Calculated properties

Q: What does LAK give for a (001)-oriented surface of ScInN2 in I4_1/amd (9.1-Å-thick slab)?
A: The electron affinity is 3.18 eV.

Task: estimate the HSE06 result for an ultrathin sheet of GeS (germanium monosulfide).
Answer: electron affinity 3.07 eV

Q: What does PW91 give for Ge(Sb) (6-fold site) in a sheet of Sb2Se3 (antimony triselenide) (6.25% Ge substitution)?
A: The electron affinity is 5.04 eV.

Task: estimate the PBE result for a (110)-oriented film of CaTe (calcium telluride) (thickness ≈ 9 Å, Cd substituted for the outermost Ca).
Answer: electron affinity 5.21 eV

Q: What does LDA give for a (010)-oriented surface of PbZnS2 in Cm (3.7-Å-thick slab)?
A: The electron affinity is 3.32 eV.

Task: estimate the r2SCAN result for the (110) surface of NaLiSiH6 in F-43m (5.0 Å film).
Answer: electron affinity 2.39 eV

Q: What does r2SCAN give for a sheet of Hf3S3Te2Se in P31m (2 layers)?
A: The electron affinity is 4.80 eV.

Q: What does LDA give for a (010)-oriented surface of Ta2O5 (tantala) in Cmmm (19.4-Å-thick slab)?
A: The electron affinity is 5.05 eV.
As measured, Ta2O5 (phase not stated) has an electron affinity of 3.3 eV.

Task: estimate the PBEsol result for a (11-20)-oriented surface of MgPbCSe in R3m (3.9-Å-thick slab).
Answer: electron affinity 4.57 eV

Q: What does WC give for a (11-20)-oriented surface of Ca2SeTe in R3m (9.5-Å-thick slab)?
A: The electron affinity is 2.76 eV.

Task: estimate the PBEsol result for a (001)-oriented film of InTaO4 (indium tantalate) (thickness t ≈ 8 Å).
Answer: electron affinity 4.04 eV

Q: What does r2SCAN+rVV10 give for an ultrathin sheet of WMoSeTe3 in P2_1/m (2L)?
A: The electron affinity is 3.98 eV.

Task: estimate the PBE result for the (110) surface of ScAlN2 in P4/mmm (8.6 Å film).
Answer: electron affinity 2.26 eV

Task: estimate the HSE06@PBE result for a (010)-oriented surface of CaF2 (calcium fluoride) in Pmc2_1 (16.7-Å-thick slab).
Answer: electron affinity 1.63 eV

Task: estimate the HSE06 result for a (100)-oriented surface of KLaHf2O6 in I-42m (11.4-Å-thick slab).
Answer: electron affinity 1.59 eV

Task: estimate the rev-vdW-DF2 result for an ultrathin sheet of GeSb2Te4 (GST124) in R3m (1L nanosheet) (remark: doubtful).
Answer: electron affinity 4.38 eV

Task: estimate the MS2 result for an ultrathin sheet of germanane (germanium monohydride) in P-3m1 (3L).
Answer: electron affinity 3.48 eV

Task: estimate the PBE result for the (110) surface of KTlI2 in P4/mmm (6.1 Å film).
Answer: electron affinity 2.55 eV

Task: estimate the HSE06@PBE result for a (110)-oriented surface of zinc-blende gallium(III) arsenide in F-43m (10.2-Å-thick slab).
Answer: electron affinity 3.81 eV
In experiments on it, the electron affinity is 4.07 eV (single crystal, (110) face, photoelectric threshold minus gap).

Task: estimate the r2SCAN result for a (001)-oriented surface of cristobalite-type germania in P4_12_12 (7.2-Å-thick slab).
Answer: electron affinity 5.48 eV

Task: estimate the PBE result for a (10-11)-oriented surface of lonsdaleite (carbon) (12.5 Å thick hydrogen-passivated film).
Answer: electron affinity 0.86 eV

Task: estimate the r2SCAN result for an ultrathin sheet of Ge2PBr in Pmn2_1 (2L).
Answer: electron affinity 4.31 eV

Task: estimate the HSE06@PBE result for a (11-20)-oriented surface of MgZnO2 in R-3m (9.0-Å-thick slab).
Answer: electron affinity 3.35 eV

Q: What does PBEsol give for the (11-20) surface of w-BN in P63mc (5.1 Å film)?
A: The electron affinity is 2.77 eV.
Measurements on BN (cubic, F-43m) find an electron affinity of -0.3 eV.

Q: What does RPBE give for the (110) surface of rock-salt SrTe in Fm-3m (9.5 Å film)?
A: The electron affinity is 2.32 eV.
Measurements on SrTe (Fm-3m) find an electron affinity of 2.4 eV (temperature dependence of conductivity and thermionic emission).

Task: estimate the PBE+D3(BJ) result for an ultrathin sheet of ε-gallium(II) selenide (3L).
Answer: electron affinity 4.04 eV
Measurements on GaSe (phase not stated) find an electron affinity of 3.35 eV.

Task: estimate the PBEsol result for an ultrathin sheet of WMo2S6.
Answer: electron affinity 4.17 eV

Task: estimate the HSE06 result for a (110)-oriented surface of orthorhombic tridymite (silicon dioxide) in C222_1 (13.2-Å-thick slab).
Answer: electron affinity 4.43 eV
Measurements on SiO2 (amorphous) find an electron affinity of 0.9 eV (300 K, approximate).

Task: estimate the PBE+D3(BJ) result for a (110)-oriented surface of CsRbSnBr6 in F-43m (7.9-Å-thick slab).
Answer: electron affinity 4.69 eV

Task: estimate the vdW-DF-cx result for an ultrathin sheet of GeAs (germanium arsenide).
Answer: electron affinity 3.88 eV

Task: estimate the PBEsol result for the (010) surface of InGaAlAs3 in Imm2 (10.3 Å film).
Answer: electron affinity 4.33 eV

Task: estimate the PBEsol result for an ultrathin sheet of As2Se3 (arsenic selenide).
Answer: electron affinity 4.42 eV